First-principles data

Measurements on In2Se3 (α) find a band gap of 1.35 eV.
Task: estimate the r²SCAN+rVV10 result for In2Se3 in Cm.
Answer: theoretical E_g 0.86 eV

Q: What does r2SCAN give for monoclinic La2 N3 O3 W1 Y1 in P2₁?
A: The theoretical E_g is 2.61 eV.

Q: What does HSE06 give for orthorhombic N2 V1 W1 in Pbcm?
A: The theoretical E_g is 1.23 eV.

Task: estimate the HSE06 result for orthorhombic Ag2 Cd1 S4 Ti1 in Pmn2₁.
Answer: theoretical E_g 2.26 eV

Task: estimate the TASK result for tetragonal As2 Ge1 S4 Zn5 in P4̄m2.
Answer: theoretical E_g 1.45 eV

Q: What does G0W0 with spin-orbit coupling give for ZnBeVBO6 in C2?
A: The theoretical E_g is 4.66 eV.

Task: estimate the G0W0 with spin-orbit coupling result for trigonal Cl1 H2 O6 P2 Rb2 Sc1 in P3̄m1.
Answer: theoretical E_g 8.24 eV

Q: What does HSE06 give for triclinic GaAl(H₂S)BrCl₅·H₂O in P1̄?
A: The theoretical E_g is 5.48 eV.

Q: What does HSE06 give for monoclinic Ca1 Ge1 Te2 in Pm?
A: The theoretical E_g is 1.32 eV.

As measured, Be3N2 (Ia-3) has a band gap of 3.8 eV (film, ellipsometry).
Task: estimate the HSE06 result for Be3N2 in R3m.
Answer: theoretical E_g 4.03 eV

Experimentally, Pb1 S2 Sn1 (Pnma) has an optical gap of 1.05 eV.
Task: estimate the HSE06 result for rhombohedral Pb1 S2 Sn1 in R3m.
Answer: theoretical E_g 0.48 eV

Task: estimate the HSE06 result for 2H-LiNbS2 in P63/mmc.
Answer: theoretical E_g 1.14 eV

Q: What does HSE06 give for RbCu2I3 in Cmcm?
A: The theoretical E_g is 3.60 eV.

Q: What does r2SCAN give for hexagonal Ir1 Pt2 in P6₃/mmc?
A: The theoretical E_g is 0.00 eV.

Q: What does HSE06 give for monoclinic Al4 Ge3 Os8 Si6 in Cc?
A: The theoretical E_g is 1.26 eV.

Q: What does r2SCAN give for trigonal O6 Sb1 Sc1 Ti1 in P312?
A: The theoretical E_g is 3.16 eV.